DFT results

Cs₃F₉Ho₂ (P6₃/mmc) was studied in HSE06 (remark: 4f levels left out), where its calculated direct gap E_g^dir equals 8.38 eV. Ti2SiO6 (C222) was studied in HSE06, where its calculated direct gap E_g^dir equals 5.39 eV, its ρ equals 2.32 g/cm3 and its energy relative to competing phases equals 56 meV per atom. PbS₃Zr (Pnma) was studied in HSE06, where its calculated direct gap E_g^dir equals 2.02 eV. BiNa₃O₄ (C2/m) was studied in r2SCAN, where its calculated direct gap E_g^dir equals 1.51 eV. Measurements on BiNa3O4 (monoclinic, P2/c) find a band gap of 2.61 eV (powder). Li2BeGeO4 (Pc) was studied in HSE06, where its calculated direct gap E_g^dir equals 6.60 eV. Within HSEsol, CsBa2Br5 (P21/c) is found to have a calculated direct gap E_g^dir of 5.60 eV, a ρ of 4.57 g/cm3 and an energy relative to competing phases of -12 meV per atom. Experimentally, CsBa2Br5 (P21/c) has a density of 4.48 g/cm³ (single crystal, Eu-doped). Fe₂Nb₂SnTe (I4̄2d) was studied in HSE06, where its calculated direct gap E_g^dir equals 1.50 eV. Br₉Rb₃Sb₂ (P3̄m1) was studied in HSE06, where its calculated direct gap E_g^dir equals 2.42 eV. When Br9Rb3Sb2 (P-3m1) is measured, the optical gap is 2.48 eV. Within r²SCAN+U, Al₃Li₃Ni₄O₁₀ (Pm) is found to have a calculated direct gap E_g^dir of 2.64 eV. Within HSE06, K2TeI6 (R-3) is found to have a calculated direct gap E_g^dir of 2.38 eV. AlCaFO₄Sr₂ (Fmmm) was studied in HSE06, where its calculated direct gap E_g^dir equals 6.47 eV, its ρ equals 4.47 g/cm3 and its energy relative to competing phases equals 27 meV per atom. Bi₅Ca₄Li₅Na₂ (I4̄) was studied in HSE06, where its calculated direct gap E_g^dir equals 1.61 eV.